Computed values

With r2SCAN+rVV10, we obtain for La7GeP5 (C2/m) a K0 of 59 GPa.
Calculations on Hf5BN4 (I4/m) with DFT (r2SCAN) yield a K0 of 255 GPa.
Calculations on A15 V3Pt (Pm-3n) with DFT (r2SCAN) yield a K0 of 212 GPa.
Calculations on RbMoBr6 (R-3m) with r2SCAN+U+rVV10 yield a K0 of 15 GPa.
With DFT (r2SCAN), we obtain for RbLuMgS3 (Cmcm) a K0 of 30 GPa.
With DFT (r2SCAN), we obtain for RhPd2Be3 (P4/mmm) a K0 of 197 GPa.
With DFT (r2SCAN), we obtain for Li8Mg (I4/mmm) a K0 of 15 GPa.
Calculations on Er4GaS2 (Cmcm) with DFT (r2SCAN) yield a K0 of 84 GPa.
With DFT (r2SCAN), we obtain for Ta2Co3Ge (P63/mmc) a K0 of 220 GPa.
With r2SCAN+U, we obtain for AgCr3O8 (C2/m) a K0 of 53 GPa.
Calculations on chalcopyrite AgAlS2 (I-42d) with r2SCAN+rVV10 yield a K0 of 73 GPa.
With r2SCAN+rVV10, we obtain for tausonite (strontium titanium trioxide) a K0 of 194 GPa. As measured, it has a bulk modulus of 183 GPa (cubic, polycrystal, 293 K).
With r2SCAN+U+rVV10, we obtain for Sr2CuO2Cl (R-3m) a K0 of 59 GPa.
With DFT (r2SCAN), we obtain for La2MgAl3 (R-3m) a K0 of 61 GPa.
With DFT (r2SCAN), we obtain for merenskyite (palladium ditelluride) a K0 of 53 GPa. In the lab, it shows a bulk modulus of 59 GPa (trigonal layered CdI2-type, powder, 300 K, high-pressure XRD).
Calculations on wurtzite-stannite Li2CdGeS4 with r2SCAN+rVV10 yield a K0 of 45 GPa.
With r2SCAN+rVV10, we obtain for AgTe5 (Cmcm) a K0 of 52 GPa.
With DFT (r2SCAN), we obtain for LiCuIn2Se4 (I-4) a K0 of 46 GPa.
Calculations on Sr4ZrO6 (R-3c) with DFT (r2SCAN) yield a K0 of 95 GPa.
With DFT (r2SCAN), we obtain for ilmenite sodium metabismuthate a K0 of 68 GPa.
Calculations on Ca4SmO(BO3)3 (Cm) with r2SCAN+rVV10 yield a K0 of 111 GPa.
With r2SCAN+rVV10, we obtain for Ga2TeS2 (I41md) a K0 of 33 GPa.
Calculations on Ba2GdO4 (I4/mmm) with DFT (r2SCAN) yield a K0 of 89 GPa.
Calculations on Sr5Nb5O17 (Pnnm) with DFT (r2SCAN) yield a K0 of 118 GPa.
With r2SCAN+rVV10, we obtain for double perovskite Ba2NiMoO6 a K0 of 150 GPa.
Calculations on Sr3MgIn (Cmcm) with r2SCAN+rVV10 yield a K0 of 21 GPa.
Calculations on Hg2SiF5 (Cm) with r2SCAN+rVV10 yield a K0 of 23 GPa.
With DFT (PBEsol), we obtain for YCuSb2 (P4/nmm) a K0 of 80 GPa.
Calculations on double perovskite La2ZnIrO6 with DFT (r2SCAN) yield a K0 of 169 GPa.
Calculations on brown phase BaNd2CuO5 with r2SCAN+U+rVV10 yield a K0 of 138 GPa.
Calculations on Y3MoO6 (R-3) with r2SCAN+U yield a K0 of 159 GPa.
Calculations on NiNb2O4(SeO3)2 (P-1) with r2SCAN+U yield a K0 of 66 GPa.